Compound  Space group  System  experimental value  Theory  Remark  Result
Ru-Co compound RuCo$_2$  C2/m, monoclinic  (100) face, 9.0 Å thick  -  DFT-LDA  doubtful: it includes the strain energy of another functional's geometry  surface energy per unit area 3.3 J/m2
barium iron niobium oxide (Ba$_2$FeNbO$_6$)  P4/mmm, tetragonal  Cl$_{\mathrm{O}}$ defect (next to 1 Fe and 1 Nb), with 4.17% chlorine  -  GGA-PBEsol  not the ground state  electronic density of states near the Fermi level (within about 0.4 eV) 0.211 states/eV per atom; spin polarisation in the vicinity of the Fermi level -57.24 %; net magnetic moment of the simulation cell (spin only) 15.07 μ_B; largest local spin magnetic moment μ$_{spin}$ 3.357 μ_B
perovskite HfBaS$_3$  -  -  -  rev-vdW-DF2  -  CBM effective mass 0.28 m₀
α-SnSe  -  sheet, N = 2 layers  SnSe (orthorhombic (GeS-type, Pnma)): electron affinity = 4.03 eV ((100) face, photoemission plus optical absorption)  rev-vdW-DF2  -  E$_{vac}$ − E$_{CBM}$ 3.7 eV
CuPt-ordered In$_{0.5}$Al$_{0.5}$P  -  (11$\bar{2}$0) face, 8.1 Å thick  -  GGA-PBEsol  -  E$_{vac}$ − E$_{CBM}$ 4.1 eV
In$_3$NAs$_2$  Imm2, orthorhombic  (100) face, 4.0 Å thick  -  MACE-MPA-0 (machine-learned potential)  -  surface energy per unit area 0.4 J/m2
GaScP2  P-4m2  -  -  PET-MAD-S 1.6 (machine-learned potential)  -  volume 23 Å^3/atom
hafnium titanium carbide (HfTi$_2$C$_3$)  P$\bar{3}$m1, trigonal  (10$\bar{1}$0) face, 5.5 Å thick  -  MACE-MPA-0 (machine-learned potential)  -  surface energy per unit area 3.7 J/m2
Y-Hf-Zr compound YHfZr$_2$  P3m1, trigonal  neutral V$_{\mathrm{Zr}}$ defect (site 2 of 6), 48-atom simulation cell  -  GGA-PBE  -  avg. 1NN radial relaxation around the defect (+ outward, − inward) -0.039 Å; largest host-atom relaxation distance 0.157 Å
indium gold copper antimonide (InAuCuSb)  P3m1, trigonal  -  -  GGA-PBE  -  unit cell dimension a 4.296 Å; c-axis length 5.355 Å; density 9.645 g/cm3; mean nearest-neighbour distance 2.717 Å; shortest interatomic distance d$_{min}$ 2.675 Å
hcp Co  P6$_3$/mmc, hexagonal  -  ordered moment = 1.71 μB (powder, for Co)  GGA-PBEsol  -  electronic density of states near the Fermi level (within about 0.4 eV) 1.002 states/eV per atom; spin polarisation in the vicinity of the Fermi level -45.44 %; largest local spin magnetic moment μ$_{spin}$ 1.587 μ_B
η-Hf$_3$N$_2$  -  (11$\bar{2}$0) face, 9.6 Å thick  -  GGA-PBEsol  -  calculated band gap 0.0 eV
Na2Li2Ta3NbO12  R3  -  -  MACE-MPA-0 (machine-learned potential)  doubtful: the cell and its end members may not have kept one structure  mixing energy relative to NaLiNb$_2$O$_6$ and NaLiTa$_2$O$_6$ in the R3 structure -1.481 meV per atom
ZrMoIr2Si2  Pmc21  (010) surface, 7.2 Å film  -  GGA-PBEsol  -  surface energy per unit area 2.8 J/m2
zinc-blende Si$_{0.5}$Ge$_{0.5}$  F$\bar{4}$3m, cubic  (110) face, 7.9 Å thick hydrogen-passivated film  -  DFT-LDA  -  IP 4.7 eV
hafnium zirconium sulfide (Hf$_2$ZrS$_6$)  C2/m, monoclinic  sheet, N = 2 layers  -  PBE0@PBE  -  calculated band gap 2.6 eV
tin oxide (SnO$_2$)  P3$_2$21, trigonal  (0001) face, 6.3 Å thick  -  GGA-PBEsol  -  surface energy per unit area 0.8 J/m2
Au-Cu-Ni-Sn compound Au$_3$CuNi$_2$Sn$_2$  Amm2, orthorhombic  Zn$_{\mathrm{Cu}}$ defect, substitution level 1/4  -  r²SCAN  -  electronic density of states near the Fermi level (within about 0.4 eV) 0.454 states/eV per atom
GeTe  Ibam, orthorhombic  sheet, N = 2 layers  -  rev-vdW-DF2  -  mean nearest-neighbour distance 2.781 Å; height difference Δz between the highest and lowest atoms 10.24 Å; average layer-to-layer distance 6.774 Å
TaWO4  Cmmm  (010) surface, 14.2 Å film  -  PW91  doubtful: it includes the strain energy of another functional's geometry  surface energy per unit area 1.2 J/m2
Fe2P-type Pt$_2$Ge  -  (10$\bar{1}$0) face, 5.9 Å thick  -  GGA-PBEsol  -  mean nearest-neighbour distance 2.514 Å; extent of the slab's atomic coordinates along the surface normal 4.200 Å; shortest interatomic distance d$_{min}$ 2.503 Å
aluminum indium gallium oxide (Al$_2$InGaO$_6$)  R3, rhombohedral  -  -  MS2  doubtful: it includes the strain energy of another functional's geometry  mixing energy relative to AlInO$_3$ and AlGaO$_3$ in the R3c structure 12.22 meV per atom
hcp Ru  -  (10$\bar{1}$0) face, 9.3 Å thick  -  PW91  -  electronic density of states near the Fermi level (within about 0.2 eV) 1.327 states/eV per atom
AgSn2  Fm-3m  neutral Sn vacancy, 24-atom cell, Ag-rich  -  PET-OMat-S (machine-learned potential)  -  formation energy E$_f$ 0.7 eV
SnSi$_2$C$_3$  Imm2, orthorhombic  B$_{\mathrm{C}}$ defect (4-fold site), substitution level 1/15  -  HSEsol  doubtful  calculated largest spacing between adjacent energy levels near the Fermi level 0.494 eV
ScInGa2O6  Cm  -  -  SevenNet-0 (machine-learned potential)  -  volume 13 Å^3/atom
GeCSi$_{10}$  Cm, monoclinic  -  -  GFN1-xTB (tight binding)  -  longitudinal sound speed in the polycrystalline material 7.727 km/s; transverse wave speed c$_T$ in a polycrystalline solid 4.315 km/s; elastic-constant Debye temperature T$_D$ 524.8 K
GaCsS$_2$-mC16  -  (001) face, 13.8 Å thick  -  PBEsol+D3  doubtful: it includes the strain energy of another functional's geometry  surface energy per unit area 0.5 J/m2
lanthanum gallium aluminum arsenide (La$_2$GaAl$_2$As)  Imm2, orthorhombic  neutral As$_{\mathrm{Ga}}$ defect, 30-atom simulation cell  -  GGA-PBEsol  -  electronic density of states near the Fermi level (within about 0.4 eV) 0.395 states/eV per atom
tungsten selenide (WSe$_2$)  P6$_3$/mmc, hexagonal  Ga$_{\mathrm{W}}$ defect, doped at 1 in 8, biaxially strained by -4.5% in the (0001) plane  -  PBE+D3(BJ)  -  calculated energy gap between occupied and unoccupied states 0.000 eV
Zn$_2$Mg$_2$S$_3$Se  P3m1, trigonal  P$_{\mathrm{Se}}$ defect, substitution level 1/4  -  GGA-PBEsol  -  unit cell dimension a 3.913 Å; c-axis length 12.95 Å; ⟨d$_{NN}$⟩ (dopant site, 4-fold coordination) 2.322 Å; relative change in volume per atom -0.904 %
Cd2ZnS2Se  I-4m2  (100) surface, 4.1 Å film  -  GGA-PBEsol  -  surface energy per unit area 0.3 J/m2